formula  space group  method  result  measured
NbTi₃KO₉  Pmn2₁  HSE  computed band gap 4.16 eV  -
γ-tantalum oxynitride  -  r2SCANh  computed minimum direct band gap 3.58 eV; computed band gap with SOC 3.34 eV; D_calc 8.74 g/cm3; energy relative to competing phases 45 meV atom⁻¹  smallest direct gap = 2.59 eV (powder, optical), band gap = 2.03 eV (powder, optical)